How well do first-principles methods describe Nd3Si2O8Cl (C2/c)?

Volume. Calculations give 14.09 Å³/atom with r²SCAN. Measurements give 13.94 Å³/atom (diffraction).